- orthorhombic Ga$_6$P$_5$As in Pmm2, No. 25, neutral As antisite on the P site (AsP) (site 3 of 3), supercell size: 24 atoms, reference: pure elements: PBE ΔE$_f$ 0.19 eV
- 2-manganese tetraphosphide (0 0 1) surface, slab thickness = 9.8 Å: PBE (remark: doubtful) surface formation energy 1.72 J/m2
- copper (1 1 0) surface, slab thickness = 8.9 Å: r²SCAN (remark: doubtful: it includes the strain energy of another functional's geometry) surface formation energy 1.79 J/m2; vs measured: Cu (Fm-3m): mean surface energy = 1.67 J/m²
- trigonal Ba$_3$Zr$_2$TiO$_9$ in P$\bar{3}$m1, No. 164: PBE calculated density 6.061 g/cm3, average distance from each atom to its closest neighbor 2.222 Å, lattice constant a 5.876 Å, lattice parameter c 7.204 Å, mean interatomic distance between barium and its 3 nearest neighbouring atoms 2.922 Å
- orthorhombic GaAl$_2$BP$_4$ in Pmm2, No. 25: r²SCAN lattice constant a 3.663 Å, b 3.679 Å, lattice parameter c 10.72 Å
- NbReSi4 in C2/m, (100) surface, 15.8 Å film: PET-OMat-S (machine-learned potential) surface formation energy 1.81 J/m2
- monoclinic silicon(IV) oxide (0 1 0) surface in Cc, No. 9, slab thickness = 13.2 Å: BLYP+D3(BJ) computed lowest direct bandgap 1.565 eV; vs measured: bulk SiO2 (P42/mnm): optical gap = 8.75 eV (single crystal, 290 K, optical absorption threshold)
- TiP-type zirconium monoarsenide (11$\bar{2}$0) surface, slab thickness = 9.5 Å: LDA work function Φ 4.20 eV
- rhombohedral In$_2$GaAlO$_6$ in R3, No. 146: MACE-MPA-0 (machine-learned potential) θ$_D$ from the mean sound velocity 533.4 K
- Al3BN4, sheet: PBE+D3 (remark: doubtful: the cell and its end members may not have kept one structure) mixing enthalpy ΔH$_{mix}$ with respect to BN and AlN in the same 2D structure 197.5 meV/atom
- CdZnO2 in R3m, (11-20) surface, 3.4 Å film: PBE VBM depth below vacuum 5.54 eV
- tetragonal FeRu (1 1 0) surface in P4/mmm, No. 123, slab thickness = 5.4 Å: PBE (remark: doubtful) electronic density of states near the Fermi level (within about 0.2 eV) 2.111 states/eV per atom
- CoPt3Si4 in Pm, neutral Si vacancy (next to 1 Co and 5 Pt), 32-atom cell, from the pure elements: r²SCAN+rVV10 (remark: doubtful: it includes the strain energy of another functional's geometry) ΔE$_f$ 2.02 eV
- rhombohedral elemental gallium in R$\bar{3}$m, No. 166: PET-OMat-S (machine-learned potential) volume 22.9 Å3/atom; vs measured: Ga (Cmcm): volume = 18.63 Å³/atom (220 K, diffraction)
- orthorhombic WSeTe in Pnnm, No. 58, 2D slab, number of layers: 2: PBE computed lowest direct bandgap 1.149 eV
- rhombohedral MgInAlO$_4$ in R3m, No. 160, neutral interstitial Cu atom (Cu$_\text{i}$), supercell size: 28 atoms, reference: pure elements: MACE-MPA-0+D3(BJ) (machine-learned potential) ΔE$_f$ 4.42 eV